Nb(110) slab, 18.5 Å film; PBEsol; work function Φ 4.62 eV [measured: work function = 4.33 eV ((110) face, photoelectric)]
TiMoTe4, sheet; PBE; work function Φ 5.06 eV
Co2AgCu4 (C2/m), (100) surface, 10.5 Å film; PBE; work function Φ 4.54 eV
TiVSi4(010) slab (Amm2, No. 38), 5.1 Å film; WC; work function Φ 4.54 eV
Hf2ZrCN2(110) slab (I4mm, No. 107), 6.8 Å film; r2SCAN; work function Φ 2.51 eV
C49-TiSi2(100) slab, 7.0 Å film; LDA; work function Φ 4.44 eV [measured: TiSi2 (Fddd): work function = 4.1 eV]
MnP-type NiGe(010) slab, 3.5 Å film; PBE; work function Φ 4.82 eV
TiMo, (010) film, about 12 Å thick ({110} on the underlying cubic axes), with Al for the outermost Ti; optB88-vdW; work function Φ 4.36 eV
HfNiSi, (110) film, about 10 Å thick (on the ordered crystal's own axes), with Pd for the outermost Hf; RPBE; work function Φ 4.46 eV
ThS(110) slab (Fm-3m, No. 225), 6.0 Å film; r2SCAN+SOC; work function Φ 3.08 eV [measured: ThS (Fm-3m): work function = 3.4 eV (Richardson constant 100 A/cm2K2)]
CSi3(11-20) slab (R3m, No. 160), 10.2 Å film; PBEsol; work function Φ 4.75 eV
NbMoSe4 (Pmma, No. 51), sheet, 3 layers; LDA; work function Φ 5.93 eV
HfPtGe2 (Pmn21), (100) surface, 5.8 Å film; r2SCAN; work function Φ 4.44 eV
FeB4 (Pnnm), (010) surface, 7.9 Å film; r2SCAN (remark: doubtful); work function Φ 5.85 eV
Ag(0001) slab (R-3m, No. 166), 7.3 Å film; rev-vdW-DF2 (remark: doubtful: the k-mesh, or the interpolation on it, may be too coarse); work function Φ 4.81 eV [measured: Ag (Fm-3m): work function = 4.6 eV (electrode layer, UPS)]
α′-Ag3In (Pm-3m), (111) surface, 9.6 Å film; PBEsol; work function Φ 4.57 eV
AuAl(010) slab (P2_1/m, No. 11), 8.7 Å film; LDA; work function Φ 4.46 eV
Th2S3-type Ti2O3(001) slab, 4.1 Å film; PBEsol; work function Φ 3.77 eV [measured: Ti2O3 (R-3c): work function = 3.9 eV (single crystal, (10-12) face, UHV cleaved)]
SnGe(0001) slab (P-6m2, No. 187), 21.6 Å film, hydrogen-capped; PBEsol; work function Φ 4.52 eV
PtNiGeSi(010) slab (P2_1/m, No. 11), 5.3 Å film; r2SCAN+rVV10; work function Φ 4.85 eV
PdNiGeSi (Pmn21), (100) surface, 6.9 Å film; BLYP; work function Φ 4.10 eV
Hg(11-20) slab (P6/mmm, No. 191), 14.0 Å film; PBE; work function Φ 4.11 eV [measured: Hg (solid, R-3m): work function = 4.49 eV (83 to 234 K, photoelectric threshold)]
NbSe2 (P6_3/mmc, No. 194), sheet, 1 layer; PBE; work function Φ 5.52 eV [measured: NbSe2 (P63/mmc): work function = 5.9 eV]
NiAs-type AlAs(11-20) slab, 9.4 Å film; PBE; work function Φ 5.18 eV
Ca2CuO2Cl2(100) slab (I4/mmm, No. 139), 9.6 Å film; PBE; work function Φ 4.47 eV
YRu2P2(100) slab (I4/mmm, No. 139), 8.0 Å film; AM05; work function Φ 3.93 eV
rock-salt LaAs (Fm-3m), (110) surface, 19.7 Å film; r2SCAN; work function Φ 3.39 eV
TiMoN(100) slab (I-4m2, No. 119), 4.2 Å film; LDA; work function Φ 4.08 eV
Ce2NAs(11-20) slab (R-3m, No. 166), 3.8 Å film; r2SCAN; work function Φ 2.35 eV
MoPt2(010) slab (Immm, No. 71), 7.9 Å film; PBE; work function Φ 4.87 eV
Zr, (111) film, about 10 Å thick, with Hf for the outermost Zr; r2SCAN; work function Φ 4.48 eV
BiSb3(11-20) slab (R3m, No. 160), 4.4 Å film; PBE; work function Φ 4.08 eV